r²SCAN run on cubic VMnFeSn (No. 216) finished: density of states within about 0.2 eV of the Fermi level = 0.081 states/eV per atom
PBEsol+DMFT run on tetragonal NiCu4S5 (No. 82) finished: largest lasting moment of a d shell in the paramagnet = 0.215 μB, largest instantaneous moment of a d shell = 1.174 μB, mass enhancement of the quasiparticles = 1.150
PBEsol run on orthorhombic La2CuN3 (No. 71) (remark: without LO-TO splitting) finished: top optical phonon = 528 cm⁻¹
r²SCAN run on cubic SrMnIn3 (No. 221), uniaxially strained by +2% along [001] finished: volume = 28 Å³ per atom
HSE06+D3(BJ) run on monoclinic C20H8N2S4 (No. 4), at p = 4.5 GPa finished: theoretical band gap = 2.1 eV
AM05 run on RhIn2 (Fm-3m) finished: volume = 21 Å³ per atom
rev-vdW-DF2 run on trigonal RbCuScF6 (No. 149) finished: net moment = 0.1 μB per atom
HSE06 run on rhombohedral Zn2LaBiO6 (No. 148) finished: mean electron mass = 0.45 electron masses
SG4 run on trigonal Ag8Cu (No. 164) finished: volume = 16 Å³ per atom
MVS run on rhombohedral ZrSnPtSe6 (No. 146), at p = 1 GPa finished: theoretical smallest direct gap = 1.439 eV
GAM run on triclinic H2AlCl5 (No. 1) finished: theoretical smallest direct gap = 5.411 eV
r²SCAN run on trigonal MoW2Se3Te3 (No. 156) (remark: doubtful: it includes the strain energy of another functional's geometry) finished: energy of formation = -0.2 eV per atom
HLE17 run on AlCo3 (Pm-3m), +3% biaxial strain in the (001) plane finished: density of states within about 0.2 eV of the Fermi level = 0.598 states/eV per atom, mean Fermi velocity = 3.252 10⁵ m/s, spin polarisation near the Fermi level = -48.65 %, largest spin moment on one atom = 1.513 μB
PBEsol run on tetragonal ordered Cd0.25Zn0.75Te (No. 115) finished: elastic constant C33 = 66.78 GPa, elastic constant C44 = 28.00 GPa, Poisson's ratio (Hill average) = 0.309, longitudinal speed of sound in a polycrystal = 3.631 km/s, transverse speed of sound in a polycrystal = 1.908 km/s, elastic Debye temperature = 206.2 K
MS0 run on Al7AsSb6 (I-4m2) finished: volume = 29 Å³ per atom
HSE06 run on orthorhombic barium disilicide, biaxial ε_∥ = +1.2%, (100) plane finished: theoretical smallest direct gap = 1.420 eV [experiment: BaSi2 (Pnma): smallest direct gap 1.39 eV (film, 500 nm, 295 K, direct absorption edge from photocurrent spectrum)]
PET-OMat-S (machine-learned potential) run on Hf4Mn (Ibam) finished: energy of formation = 0.0 eV per atom
PBEsol run on monoclinic Fe2Mn (No. 12), uniaxially strained by -1.5% along [010] finished: theoretical band gap = 0.0 eV
r2SCAN+rVV10 run on N-Nb2O5 (C2/m), -2.4% biaxial strain in the (001) plane (remark: doubtful: the cell isn't fully relaxed) finished: theoretical smallest direct gap = 2.702 eV [experiment: unstrained Nb2O5 (orthorhombic T-phase, Pbam): band gap 3.42 eV (powder, UV-vis spectroscopy)]
PBEsol run on Pb2MgCdSn2Se6 (C2), -0.5% biaxial strain in the (010) plane finished: energy relative to the unstrained cell = 0.489 meV/atom, mean in-plane stress, positive in tension = -0.522 GPa
PET-OMat-S (machine-learned potential) run on tetragonal Mn2Co4GeSb (No. 123) finished: volume = 13 Å³ per atom
HSE06 run on trigonal Zr2PdAg3Al2 (No. 156) finished: energy of formation = -0.3 eV per atom
WC run on trigonal ordered Cd0.75Zn0.25S0.75Te0.25 (No. 156) finished: theoretical band gap = 0.0 eV
RPA@PBEsol run on cubic MnFe (No. 221) (remark: doubtful: it includes the strain energy of another functional's geometry) finished: energy of formation = 0.1 eV per atom